formula, space group, theory, bulk modulus [GPa], measured
perovskite samarium manganite, -, r2SCAN+U, 164, "bulk modulus = 149 GPa (orthorhombic perovskite, 300 K, synchrotron powder XRD in diamond anvil cell)"
Zr3Pt3In2Al, No. 38, r2SCAN, 151, -
La6Sb3P2Te, C2/m, r2SCAN+rVV10, 64, -
Y2AgGa8, No. 123, r2SCAN, 73, -
TiPt6In, No. 123, r2SCAN, 234, -
CaMg4Au, No. 51, r2SCAN, 43, -
C16H20MnN8O6, No. 2, r2SCAN+rVV10, 22, -
Ca6Ag3Si5, Cm, r2SCAN, 58, -
Y8Se3S4, No. 12, r2SCAN, 83, -
cobalt triantimonide (CoSb3), No. 204, r2SCAN, 92, "bulk modulus = 95 GPa (skutterudite (CoAs3 type), powder, high-pressure XRD)"
Ca2IrAgN, P4/mmm, r2SCAN, 87, -
ordered Zr2Ga0.5Al0.5C, No. 187, r2SCAN, 134, -
C32H28Co3N6O10, P-1, r2SCAN+rVV10, 23, -
Sn2As2Te5, No. 164, r2SCAN+rVV10, 40, -
ZrNbMo, Imma, r2SCAN, 169, -
ErCoSn, No. 62, r2SCAN, 80, -